Calculated properties

formula; space group; system; method; remark; result; experiment
SnMoSe4; P2/m; -; rev-vdW-DF2; -; atomic volume 23.5 Å³/atom; -
Ge-IV; -; -; PET-MAD-S 1.6 (machine-learned potential); -; atomic volume 21.2 Å³/atom; Ge (Fd-3m): volume 22.64 Å³/atom (298 K, diffraction)
Al2MnO4 spinel; Fd-3m; -; PET-OMat-S (machine-learned potential); -; atomic volume 10.2 Å³/atom; -
MnCoB; Pnma; -; DFT (PBEsol); not the ground state; formation energy from the elements -0.36 eV/atom; -
tetragonal SnO2; P4_2/mnm; in the VO2 lattice; DFT (PBEsol); -; "average distance from each atom to its closest neighbor 1.903 Å; mean bond length between the Sn site and its 6 nearest neighbours 1.913 Å"; -
Fe4P; Pm-3m; -; LAK; -; magnetization M 2.17 μB/atom; -
trigonal ordered CuIn0.5Al0.5Se2; P-3m1; -; r2SCAN+D3(BJ); -; conduction-band effective mass 0.31 m_e; -
tetragonal ordered KAgSe0.5Te0.5; P4mm; uniaxial strain ε = +1.6% along [001]; HSE06@PBE; -; calculated energy band gap 1.39 eV; -
Sr2TaTiO6; Fm-3m; -; DFT (PBEsol); -; formation energy from the elements -3.18 eV/atom; -
trigonal ReTaS2Te2; P3m1; -; MACE-MPA-0 (machine-learned potential); doubtful: it includes the strain energy of another functional's geometry; formation energy from the elements -0.33 eV/atom; -
YB6; Pm-3m; -; DFT (LDA); -; N(E) within ~0.2 eV of EF 0.117 states/eV per atom; -
tetragonal NiCoFe2; P4/mmm; under biaxial strain of -1% in the (100) plane; DFT (PBEsol); -; "N(E) within ~0.2 eV of EF 1.156 states/eV per atom; mean Fermi speed 2.416 10⁵ m/s; spin polarization around the Fermi energy -75.22 %; max. atomic spin moment ms 2.659 μ_B; strain energy per atom -0.190 meV atom⁻¹; average in-plane stress (tensile positive) 0.107 GPa"; -
monoclinic ordered GeS0.375Se0.5Te0.125; Pm; -; GLLB-SC; -; conduction-band effective mass 0.26 m_e; -
perovskite ScGdO3; -; uniaxial strain ε = +1.6% along [010]; DFT (PBEsol); -; conduction-band effective mass 3.62 m_e; -
NbC; P63mc; -; DFT (PBEsol); -; N(E) within ~0.4 eV of EF 0.467 states/eV per atom; -
cubic BiPbLi; F-43m; -; WC; -; "N(E) within ~0.2 eV of EF 0.264 states/eV per atom; mean Fermi speed 5.361 10⁵ m/s"; -
tetragonal Ga8CuY2; P4/mmm; uniaxial strain ε = +0.5% along [100]; DFT (PBE); -; atomic volume 19.0 Å³/atom; -
tetragonal MnCdO3; I4/mcm; -; DFT (PBEsol); -; "mass per unit volume 7.056 g/cm3; average distance from each atom to its closest neighbor 1.966 Å; lattice parameter a 5.228 Å; c lattice constant 7.416 Å; mean bond length between the Cd site and its 8 nearest neighbours 2.455 Å"; -
rhombohedral ordered AlP0.5As0.5; R3m; uniaxial strain ε = +0.5% along [0001]; MACE-MPA-0 (machine-learned potential); -; atomic volume 22.0 Å³/atom; -
IrMn; P4/mmm; +1.2% biaxial strain in the (001) plane; SevenNet-l3i5 (machine-learned potential); -; atomic volume 13.1 Å³/atom; unstrained IrMn (P4/mmm): volume 13.53 Å³/atom (diffraction)
tetragonal NiCoMoSi6; I4mm; under biaxial strain of +1.5% in the (001) plane; DFT (PBE); -; out-of-plane strain ε⊥ for the (001) orientation -1.450 %; -
orthorhombic TaPb2BiO6; Pmm2; -; DFT (r2SCAN); doubtful; directionally averaged hole effective mass (harmonic mean) 1.369 m_e; -
LuTaO4; Imm2; -; HSE06@PBE; -; calculated energy band gap 4.75 eV; -
trigonal Sc2YN3; P-3m1; uniaxial strain ε = +0.8% along [1-100]; DFT (PBE); -; average strain perpendicular to the loading direction -0.157 %; -
Ga-I; -; uniaxial strain ε = +2% along [010]; DFT (PBE); -; "N(E) within ~0.2 eV of EF 0.209 states/eV per atom; mean Fermi speed 7.951 10⁵ m/s"; -
RuPd2Ni3Si3; Amm2; +3% biaxial strain in the (001) plane, other dimensions held; DFT (PBEsol); -; "N(E) within ~0.2 eV of EF 0.532 states/eV per atom; strain energy per atom 30.67 meV atom⁻¹; average in-plane stress (tensile positive) 12.62 GPa"; -
Ba2CaMoO6; Fm-3m; -3% biaxial strain in the (001) plane; DFT (PBE); doubtful; directionally averaged hole effective mass (harmonic mean) 1.788 m_e; -
H-LaBO3; P2_1/m; +2% [001] uniaxial strain, lateral dimensions fixed; DFT (PBE); -; "directionally averaged hole effective mass (harmonic mean) 1.442 m_e; strain energy per atom 1.599 meV atom⁻¹; axial stress under uniaxial loading (tensile positive) 2.292 GPa"; -
tetragonal AlScY2O6; I4/m; under an applied pressure of 4 GPa; DFT (LDA); -; calculated lowest direct bandgap 3.310 eV; -
hexagonal AlZnZr4C2; P-6m2; -; DFT (PBE); -; atomic volume 17.3 Å³/atom; -
AuCu6; R-3m; -; PET-OMat-S (machine-learned potential); -; "Voigt–Reuss–Hill shear modulus 39.72 GPa; Young's modulus (Voigt–Reuss–Hill average) 108.8 GPa; elastic stiffness constant C11 206.1 GPa; elastic stiffness constant C12 119.3 GPa; elastic stiffness constant C13 97.62 GPa; elastic stiffness constant C33 215.2 GPa"; -
monoclinic BaPO3; P2_1/c; uniaxial strain ε = +3% along [100]; rSCAN; -; directionally averaged hole effective mass (harmonic mean) 3.146 m_e; -